DFT results

## rock-salt yttrium monosulfide [Fm3̄m]
LDA results
V/N: 19.9 A^3/atom
experimental value: volume 20.65 Å³/atom (diffraction)

## body-centered cubic rubidium, +0.8% biaxial strain in the (001) plane
PBE+SOC results
V/N: 74.3 A^3/atom
experimental value: unstrained Rb (Im-3m): volume 88.70 Å³/atom (90 K, diffraction)

## GaAlP2 [R3m]
PBEsol results
V/N: 20.3 A^3/atom

## antiperovskite Ti₃InC [Pm3̄m]
PBEsol results
V/N: 14.8 A^3/atom

## rock-salt barium sulfide, +1.6% biaxial strain in the (001) plane
PBE+D3(BJ) results
V/N: 33.4 A^3/atom
experimental value: unstrained BaS (Fm-3m): volume 32.58 Å³/atom (diffraction)

## ZrRuNiSi₂ [I4̄m2]
PET-OMAD-S (machine-learned potential) results
V/N: 14.3 A^3/atom

## diamond cubic silicon, at 4.5 GPa
spline MEAM (force field) results
V/N: 19.0 A^3/atom
experimental value: Si (Fd-3m) at ambient pressure: volume 20.02 Å³/atom (diffraction)

## c-boron arsenide, at 5 GPa
PBE+D3 results
V/N: 13.3 A^3/atom
experimental value: BAs (F-43m) at ambient pressure: volume 13.63 Å³/atom (diffraction)

## Sc₂AlC₂ [I4/mmm]
PBEsol results
V/N: 13.4 A^3/atom

## Heusler HfNi₂Al
PET-OMAD-S (machine-learned potential) results
V/N: 13.7 A^3/atom

## cubic Laves phase LaMg₂
PBE results
V/N: 28.3 A^3/atom
experimental value: volume 28.49 Å³/atom (295 K, diffraction)

## cubic indium phosphide [F4̄3m], -1% biaxial strain in the (111) plane
GFN1-xTB (tight binding) results
V/N: 26.3 A^3/atom
experimental value: unstrained InP (F-43m): volume 25.03 Å³/atom (diffraction)

## NbCu₂Ir [P4/mmm]
PET-MAD-S 1.6 (machine-learned potential) results
V/N: 14.1 A^3/atom

## Sc₂InAlN₄ [Cmmm]
PBEsol results
V/N: 10.8 A^3/atom

## TiAg₃ [P4/mmm]
r2SCAN results
V/N: 17.1 A^3/atom

## MgZn₃O₄ [Pm3̄m]
SCAN results
V/N: 9.6 A^3/atom